DFT results

Task: estimate the PW91 result for tetragonal Gd2CuO4 [No. 139] (lattice fixed to that of Pr2CuO4) (remark: doubtful).
Answer: density of states N(E) averaged over approximately EF ± 0.2 eV 0.115 states/eV per atom and spin polarisation near the Fermi level 14.02 %

Task: estimate the DFT (LDA) result for PbSb2Te4 [R-3m] (+4.5% biaxial strain in the (0001) plane, other dimensions held).
Answer: energy difference ΔE with respect to the unstrained lattice 38.33 meV/atom and mean biaxial stress (tension positive) 3.908 GPa

Task: estimate the DFT-r2SCAN result for monoclinic Ge3SiO8 [No. 12] (ε_[001] = -1%, uniaxial).
Answer: average volume per atom 8.9 Å³/atom

Task: estimate the PET-OMat-S (machine-learned potential) result for RuCrN2 [P3m1] (remark: without LO-TO splitting).
Answer: top zone-centre optical mode 603 cm^-1

Task: estimate the AM05 result for tetragonal Mg2CdZnO4 [No. 99].
Answer: orientationally averaged effective hole mass (harmonic average) 0.667 m_e

Task: estimate the DFT-HSE06 result for CdZn3O4 [P3m1].
Answer: calculated E_gap 1.64 eV
Measurements on CdZn3O4 (alloy, P63mc) find a band gap of 2.46 eV (film, near-band-edge luminescence).

Q: What does DFT-PBEsol give for rhombohedral TiNbC [No. 160]?
A: The formation energy is -0.61 eV/atom.

Task: estimate the DFT-r2SCAN result for D019 Mg3Cd (remark: doubtful: the k-mesh, or the interpolation on it, may be too coarse).
Answer: N(EF) 0.342 states/eV per atom